Computed values

La2W2O9 (lanthanum tungsten oxide) in P21/c, #14 was studied in HSE06, where its calculated least direct gap equals 4.78 eV. Within HSE06, CsNdTe2 (cesium neodymium telluride) in R-3m, #166 (remark: 4f levels left out) is found to have a calculated least direct gap of 2.63 eV and a calculated band gap with spin-orbit coupling of 1.59 eV. Within HSE06, Mg2W3O8 (magnesium tungsten oxide) in P63mc, #186 is found to have a calculated least direct gap of 3.09 eV and a calculated band gap with spin-orbit coupling of 2.96 eV. WAs2O7 in P1, #1 was studied in r²SCAN, where its calculated least direct gap equals 2.32 eV. Within HSE06, Al6Mg4OS12 in I-43m, #217 is found to have a calculated least direct gap of 2.78 eV. ordered Ga0.5Al1.5O3 in Cm, #8 was studied in HSE06, where its calculated least direct gap equals 5.90 eV, its density equals 4.27 g/cm³ and its energy above competing phases equals 16 meV/atom. As measured, Ga0.5Al1.5O3 (alloy, R-3c) has a band gap of 7.88 eV (film, XPS energy-loss onset). Ba5Ru2O10 (barium ruthenium oxide) in P63/mmc, #194 was studied in HSE06, where its calculated least direct gap equals 2.34 eV. ScClF2 in Pmmn, #59 was studied in HSE06+D3, where its calculated least direct gap equals 5.96 eV, its density equals 2.80 g/cm³ and its energy above competing phases equals 41 meV/atom. Within HSE06, SrGa2Te4 in P4/nbm is found to have a calculated least direct gap of 0.92 eV. As measured, SrGa2Te4 (I4/mcm) has a band gap of 0.93 eV (powder, 295 K, diffuse reflectance). LaTa3O9 (lanthanum tantalum oxide) in P63/m, #176 was studied in HSE06, where its calculated least direct gap equals 5.48 eV. Within HSE06, SrCu2O4 in I41/amd is found to have a calculated least direct gap of 3.06 eV, a density of 4.74 g/cm³ and an energy above competing phases of 12 meV/atom. Within HSE06, LaInN2 (lanthanum indium nitride) in R-3m, #166 is found to have a calculated least direct gap of 2.68 eV and a calculated band gap with spin-orbit coupling of 1.92 eV. ThBePO4N in P21/c, #14 was studied in HSE06, where its calculated least direct gap equals 6.00 eV. BiAlO4 (bismuth aluminum oxide) in I41md, #109 was studied in HSE06, where its calculated least direct gap equals 1.32 eV. V5O8(PO4)3 in P4/n was studied in r²SCAN, where its calculated least direct gap equals 1.51 eV. Within HSE06, Ba2ZrNbO6 in R-3 is found to have a calculated least direct gap of 2.15 eV. Within HSE06, TlCuThSeS2 in Cmcm is found to have a calculated least direct gap of 2.87 eV. MgSiTeO6 in P312 was studied in HSE06, where its calculated least direct gap equals 5.33 eV and its calculated band gap with spin-orbit coupling equals 5.17 eV. Within HSE06, In4ZnAs4Te in Cc, #9 is found to have a calculated least direct gap of 0.71 eV. Within HSE06, Rh2O3(II)-type indium(III) oxide is found to have a calculated least direct gap of 2.54 eV. Experiment gives In2O3 (Ia-3) an optical gap of 3.7 eV. Within HSE06, Li3As4O12 in P-1, #2 is found to have a calculated least direct gap of 4.54 eV and a calculated band gap with spin-orbit coupling of 4.50 eV. Cs3TaTe4 (cesium tantalum telluride) in Pnma, #62 was studied in HSE06, where its calculated least direct gap equals 2.38 eV and its calculated band gap with spin-orbit coupling equals 2.28 eV. Within r2SCAN+U+rVV10, GeMoO5 in P2/c is found to have a calculated least direct gap of 2.87 eV. Within HSE06, CsHfON in I212121 is found to have a calculated least direct gap of 3.00 eV.